With HSE06, we obtain for Na2ZnTe2 (space group Ibam) a calculated energy band gap of 2.47 eV.

Experimentally, Cu2ZnGeSe2S2 (alloy, I-4) has a band gap of 1.69 eV (film, external quantum efficiency edge). With HSE06, we obtain for Cu2ZnGeSe2S2 (space group C2) a calculated energy band gap of 1.46 eV.

Calculations on Ba(AsF6)(BF4) (space group Pnma) with DD-r2SCANH with spin-orbit coupling yield a calculated energy band gap of 12.80 eV.

With r2SCAN+rVV10, we obtain for Ta2PtSe7 (space group C2/m) a calculated energy band gap of 0.00 eV.

With HSE06, we obtain for CsAlSe2 (space group C2/c) a calculated energy band gap of 3.88 eV.

With HSE06, we obtain for Na2TiOS2 (space group P21/c) a calculated energy band gap of 3.66 eV.

Calculations on GdGa4 (space group Imma) with r²SCAN yield a calculated energy band gap of 0.00 eV.

Calculations on CsIn5S8 (space group C2/m) with r2SCAN+rVV10 yield a calculated energy band gap of 1.92 eV.